First-principles data

Task: estimate the r²SCAN result for ScFeGa2 (Pnma).
Answer: volume 16.1 Å³ per atom

Task: estimate the r2SCAN+rVV10 result for TcSe3O4 (Pm).
Answer: volume 20.4 Å³ per atom

Task: estimate the r²SCAN result for Nd2Zn3Ge6 (Cmcm).
Answer: volume 19.7 Å³ per atom
In experiments on it, the volume is 19.53 Å³/atom (293 K, diffraction).

Task: estimate the r²SCAN result for K2TiO2S (C2/c).
Answer: volume 19.2 Å³ per atom

Task: estimate the r2SCAN+rVV10 result for AgVTe4 (C2/m).
Answer: volume 27.6 Å³ per atom

Task: estimate the r2SCAN+rVV10 result for RbAgNpTe3 (Cmcm).
Answer: volume 33.7 Å³ per atom

Q: What does r²SCAN give for ordered Sc3Ga0.25Al0.75 (P4/mmm)?
A: The volume is 21.7 Å³ per atom.

Task: estimate the r2SCAN+U result for KNa2PuCl6 (R3).
Answer: volume 29.0 Å³ per atom

Task: estimate the r2SCAN+rVV10 result for Ba2TiTe4 (P21/m).
Answer: volume 37.7 Å³ per atom

Q: What does r²SCAN give for Ca(AsF3)(AsF6)2 (P212121)?
A: The volume is 15.0 Å³ per atom.

Q: What does r²SCAN give for Ag5GeO4 (P21/c)?
A: The volume is 14.6 Å³ per atom.
As measured, it has a volume of 14.56 Å³/atom (diffraction).

Q: What does r²SCAN give for NbCd3 (Pm-3m)?
A: The volume is 19.5 Å³ per atom.
As measured, it has a volume of 18.72 Å³/atom (diffraction).

Task: estimate the r²SCAN result for V3Pd13 (Amm2).
Answer: volume 14.7 Å³ per atom

Task: estimate the r²SCAN result for Ag5Au3 (Cmmm).
Answer: volume 17.4 Å³ per atom

Q: What does r2SCAN+rVV10 give for C28H26N4NiS4 (P-1)?
A: The volume is 10.2 Å³ per atom.

Q: What does r2SCAN+U+rVV10 give for NaTlMn2I8 (P-3)?
A: The volume is 39.3 Å³ per atom.

Q: What does r2SCAN+rVV10 give for Ca(OH)Cl·4H2O (P-1)?
A: The volume is 9.1 Å³ per atom.

Q: What does r²SCAN give for Ca3Ir2Si4 (C2/m)?
A: The volume is 19.6 Å³ per atom.

Task: estimate the r²SCAN result for La2ScAlS6 (P21/c).
Answer: volume 21.7 Å³ per atom

Q: What does r2SCAN+rVV10 give for C15H12ClFN2O5 (P-1)?
A: The volume is 9.7 Å³ per atom.

Task: estimate the r2SCAN+rVV10 result for La4FeBi2 (I4/mmm).
Answer: volume 31.3 Å³ per atom

Q: What does r2SCAN+U give for Ti5Nb2O14 (Cmmm)?
A: The volume is 10.9 Å³ per atom.

Q: What does r2SCAN+U+rVV10 give for CoScCl6 (C2)?
A: The volume is 22.9 Å³ per atom.

Q: What does r²SCAN give for Hf5MnZn4 (P4/mmm)?
A: The volume is 17.3 Å³ per atom.

Q: What does r²SCAN give for SrPd3Bi2 (C2/m)?
A: The volume is 22.8 Å³ per atom.

Task: estimate the r²SCAN result for Li3MnSc2S6 (C2/m).
Answer: volume 17.4 Å³ per atom

Q: What does r²SCAN give for Y2CuAs2 (P63/mmc)?
A: The volume is 21.0 Å³ per atom.

Task: estimate the r²SCAN result for CmFe2AsN (Cmcm).
Answer: volume 14.5 Å³ per atom

Q: What does r2SCAN+rVV10 give for Ce2Th2Te7 (Cm)?
A: The volume is 32.7 Å³ per atom.

Task: estimate the r²SCAN result for Sc3Hf3FeTe2 (Amm2).
Answer: volume 21.2 Å³ per atom

Task: estimate the r²SCAN result for CaLaPd2Ge4 (Amm2).
Answer: volume 20.8 Å³ per atom

Q: What does r2SCAN+U give for SrNi2Sn2O7 (I4/mmm)?
A: The volume is 11.9 Å³ per atom.